## As2Se3, isolated sheet
GGA-PBEsol results
calculated maximum bandgap in the neighbourhood of the Fermi energy: 0.711 eV
calculated occupied-unoccupied gap: 0.711 eV

## hexagonal ordered Ge1.5Si1.5N4 (space group No. 174), substitutional O impurity at the N site (next to 3 Ge), 1 in every 16 substituted
optB86b-vdW results
calculated maximum bandgap in the neighbourhood of the Fermi energy: 2.548 eV
calculated occupied-unoccupied gap: 0.000 eV

## triclinic Zn2Mg5O7 (space group No. 2)
SCAN results
calculated maximum bandgap in the neighbourhood of the Fermi energy: 3.384 eV
calculated occupied-unoccupied gap: 3.384 eV

## YSeH (space group P-6m2), Sb substituting for Se, 1 in 8
HSE06 hybrid DFT results
calculated maximum bandgap in the neighbourhood of the Fermi energy: 1.951 eV
calculated occupied-unoccupied gap: 0.000 eV
M_tot per cell: 0.987 μ_B
maximum local spin moment: 0.290 μ_B

## orthorhombic ordered Ge0.5Si0.5O2 (space group No. 65), biaxially strained by -1.5% in the (001) plane (tetragonal {001})
PBE0@PBE results
calculated maximum bandgap in the neighbourhood of the Fermi energy: 5.942 eV
calculated occupied-unoccupied gap: 5.942 eV

## Cu2ZnSiSe4 (space group I-4), Bi substituting for Si, 1 in 4
r2SCAN meta-GGA results
calculated maximum bandgap in the neighbourhood of the Fermi energy: 0.693 eV
calculated occupied-unoccupied gap: 0.000 eV
lab value: undoped Cu2ZnSiSe4 (wurtz-stannite, Pmn21): band gap 2.2 eV (300 K, indirect)

## trigonal ordered Mg0.5Zn0.5Se (space group No. 156), substitutional Cl impurity at the Se site (next to 1 Mg and 3 Zn), 1 in every 18 substituted
GGA-PBE results
calculated maximum bandgap in the neighbourhood of the Fermi energy: 1.504 eV
calculated occupied-unoccupied gap: 0.000 eV

## La4MgOS6 (space group P63mc), neutral Mg-on-La antisite (10-fold site), 24-atom cell
HSE06 hybrid DFT results
calculated maximum bandgap in the neighbourhood of the Fermi energy: 3.554 eV
calculated occupied-unoccupied gap: 0.000 eV

## calcite-type FeBO3, substitutional Ni impurity at the Fe site, 1 in every 8 substituted
PBEsol+U results
remark: doubtful: the moment doesn't fit the electron count, so bands are partly filled on this k-mesh
calculated maximum bandgap in the neighbourhood of the Fermi energy: 2.000 eV
calculated occupied-unoccupied gap: 0.000 eV

## Sc5InN6 (space group P2/m)
rSCAN results
calculated maximum bandgap in the neighbourhood of the Fermi energy: 0.915 eV
calculated occupied-unoccupied gap: 0.915 eV

## Sr2GaSbO6 (space group I4/m)
HSE06@PBE results
calculated maximum bandgap in the neighbourhood of the Fermi energy: 3.098 eV
calculated occupied-unoccupied gap: 3.098 eV
lab value: band gap 3.83 eV (B-site ordered tetragonal double perovskite, powder, 300 K, diffuse reflectance)

## orthorhombic GaLiSSe (space group No. 31), substitutional As impurity at the Se site, doped with 25% arsenic
HSE06 hybrid DFT results
remark: doubtful: a missing or small moment may come from starting with too little spin, or none
calculated maximum bandgap in the neighbourhood of the Fermi energy: 0.588 eV
calculated occupied-unoccupied gap: 0.000 eV
M_tot per cell: 0.000 μ_B
maximum local spin moment: 0.000 μ_B